First-principles data

DFT-PBE predicts that AlB2-type zirconium boride [P6/mmm] has an average volume per atom of 10.3 Å³/atom. Experimentally, ZrB2 (P6/mmm) has a volume of 10.18 Å³/atom (diffraction).

DFT-PBEsol predicts that scheelite-type lead tungsten oxide has an average volume per atom of 14.8 Å³/atom. Experiment gives it a volume of 15.28 Å³/atom (diffraction).

DFT (r2SCAN) predicts that cubic Ta3HfC4 [Pm-3m] has an average volume per atom of 11.4 Å³/atom.

DFT (r2SCAN) gives rock salt rubidium iodide [Fm-3m] an average volume per atom of 50.8 Å³/atom. Experiment gives it a volume of 49.47 Å³/atom (diffraction).

WC predicts that KTiS2 [P-3m1] has an average volume per atom of 20.0 Å³/atom.

GFN1-xTB (tight binding) gives wurtzite indium mononitride [P63mc] an average volume per atom of 17.4 Å³/atom. Measurements on it find a volume of 15.39 Å³/atom (diffraction).

DFT (r2SCAN) predicts that niggliite (PtSn) has an average volume per atom of 20.3 Å³/atom. As measured, it has a volume of 19.91 Å³/atom (diffraction).

PET-OMat-S (machine-learned potential) gives RhTe [P63/mmc] an average volume per atom of 20.3 Å³/atom. As measured, it has a volume of 19.51 Å³/atom (diffraction).

r2SCAN+rVV10 predicts that cubic ordered K0.25Na0.75Br [Pm-3m] has an average volume per atom of 28.2 Å³/atom.

DFT-PBEsol predicts that gamma-dimagnesium silicate (uniaxial strain ∥ [001]: +1.6%) has an average volume per atom of 9.5 Å³/atom. In experiments on unstrained Mg2SiO4 (Fd-3m), the volume is 9.36 Å³/atom (diffraction).

CHGNet 0.3.0 (machine-learned potential) predicts that hcp hafnium metal [P63/mmc] (under 1 GPa) has an average volume per atom of 22.2 Å³/atom. In the lab, Hf (P63/mmc) at ambient pressure shows a volume of 22.35 Å³/atom (diffraction).

AM05 predicts that B2 AgCd has an average volume per atom of 18.1 Å³/atom. In the lab, it shows a volume of 18.46 Å³/atom (diffraction).

PET-OMAD-S (machine-learned potential) gives MgZnO2 [P3m1] (+1.5% uniaxial strain along [0001]) an average volume per atom of 11.9 Å³/atom.

rev-vdW-DF2 predicts that B2 TaW has an average volume per atom of 16.8 Å³/atom.

DFT-PBE predicts that trigonal In2AlP2As [P3m1] has an average volume per atom of 25.4 Å³/atom.

PET-MAD-S 1.6 (machine-learned potential) predicts that tetragonal iridium(IV) oxide [P42/mnm] (under 3 GPa) has an average volume per atom of 10.5 Å³/atom. As measured, IrO2 (P42/mnm) at ambient pressure has a volume of 10.68 Å³/atom (diffraction).

PET-OMAD-S (machine-learned potential) predicts that hexagonal LiBaAs [P-6m2] (under 1.5 GPa) has an average volume per atom of 25.3 Å³/atom.

LAK gives tetragonal CaPbTe2 [P4/mmm] an average volume per atom of 35.7 Å³/atom.

DFT (r2SCAN) predicts that V2TaNbC4 [P4/mmm] has an average volume per atom of 10.2 Å³/atom.

DFT-PBE predicts that hexagonal close-packed yttrium has an average volume per atom of 32.8 Å³/atom. In experiments on Y (P63/mmc), the volume is 33.79 Å³/atom (diffraction).

DFT (r2SCAN) gives tetragonal Ti2RuAl5 [P4/mmm] an average volume per atom of 15.2 Å³/atom.

DFT (r2SCAN) gives ZrCu2In [Fm-3m] an average volume per atom of 16.3 Å³/atom. Experimentally, ZrCu2In (Fm-3m) has a volume of 16.15 Å³/atom (diffraction).

PET-OMAD-S (machine-learned potential) predicts that cubic Mg4Ag4Bi3Sb [P-43m] has an average volume per atom of 23.9 Å³/atom.

PET-OMat-S (machine-learned potential) gives rhombohedral zinc germanium dinitride [R-3m] (ε_biax = -1.2% in the (0001) plane) an average volume per atom of 9.7 Å³/atom. In experiments on unstrained ZnGeN2 (Pna21), the volume is 11.40 Å³/atom (diffraction).

DFT (r2SCAN) predicts that tetragonal YScInN3 [I4mm] has an average volume per atom of 13.0 Å³/atom.

revPBE+D3(BJ) gives tetragonal germanium(IV) oxide [I41/amd] an average volume per atom of 10.7 Å³/atom. When GeO2 (P42/mnm) is measured, the volume is 9.26 Å³/atom (diffraction).

DFT-PBEsol gives cubic trinickel silicide [Pm-3m] an average volume per atom of 10.4 Å³/atom.

DFT-PBEsol gives cubic RhTa3 [Pm-3m] an average volume per atom of 16.7 Å³/atom.

EAM (force field) gives cubic titanium [Fm-3m] an average volume per atom of 17.9 Å³/atom. Measurements on Ti (P63/mmc) find a volume of 17.64 Å³/atom (diffraction).

DFT (LDA) predicts that TlYTe2 [R-3m] has an average volume per atom of 31.8 Å³/atom.

PBE+D3(BJ) gives tetragonal AlPN2 [P-4m2] an average volume per atom of 10.8 Å³/atom.

DFT (r2SCAN) predicts that cubic thallium fluorosilicate [Fm-3m] has an average volume per atom of 16.6 Å³/atom.